When NiCuBi₂ intermetallic [P-3m1] is calculated with PBEsol+DMFT, the largest lasting moment of a d shell in the paramagnet is 0.051 μB, the largest instantaneous moment of a d shell is 0.947 μB and the mass enhancement of the quasiparticles is 1.125.

When Zn2SeTe [P3m1] (at 2 GPa) is calculated with DFT-HSE06 (remark: without LO-TO splitting), the highest zone-center phonon is 241 cm-1.

When calcium zinc telluride (CaZn₃Te₄) [P-4m2] is calculated with PBEsol+U, the hole mass (harmonic mean over directions) is 0.702 m_e.

We ran HISS on MnCo₄Ga₃ intermetallic [R-3m] (-2.4% (0001) biaxial strain) and found that its density of states within about 0.2 eV of the Fermi level is 0.317 states/eV per atom, its spin polarisation near the Fermi level is -43.21 % and its largest spin moment on one atom is 4.118 μB.

When ordered GaSb₀.₂₅As₀.₇₅ [P-43m] is calculated with LC-ωPBE, the calculated smallest direct gap is 5.123 eV. In the lab, GaSb0.25As0.75 (alloy, F-43m) shows a band gap of 1.08 eV (film, 300 K, photoemission).

When lead fluoride (PbF₂) [Fm-3m] is calculated with HSE12, the calculated band gap is 6.14 eV. Experiment gives PbF2 (Fm-3m) a band gap of 5.84 eV (298 K, reflectance).

When CsZn2BO3Cl2 [R32] is calculated with DFT-PBEsol, the volume is 22.7 Å³/atom.

We ran DFT-HSE06 on W₂Mo₄Co₃Ru intermetallic [Amm2] and found that its formation energy is 0.09 eV/atom.

When Ca₂AuPd intermetallic [Fm-3m] is calculated with DFT-PBEsol (remark: without LO-TO splitting), the highest zone-center phonon is 215 cm-1.

We ran DFT-r2SCAN on CuBiW2O8 [P1] (-0.5% biaxial strain in the (001) plane) and found that its volume is 13.3 Å³/atom. Measurements on unstrained CuBiW2O8 (P1) find a volume of 13.12 Å³/atom (diffraction).

When NbSnS2Se2 [P-3m1] is calculated with vdW-DF2, the formation energy is -0.67 eV/atom.

When cesium potassium sulfide (CsKS) [R-3m] is calculated with DFT-HSE06, the volume is 39.9 Å³/atom.

When 1T-PdS2 [P-3m1] is calculated with r²SCAN+D3(BJ), the lowest optical phonon at the zone centre (negative if imaginary) is 257.7 cm⁻¹.

We ran r²SCAN+D3(BJ) on LaHCl2 [R3m] and found that its volume is 22.7 Å³/atom.

When tin zinc selenide (SnZn₄Se₅) [I-4m2] is calculated with DFT-r2SCAN, the hole mass (harmonic mean over directions) is 0.835 m_e.

We ran DFT-PBEsol on silver tin hydride (Ag₂SnH₆) [Fm-3m] and found that its calculated band gap is 0.00 eV.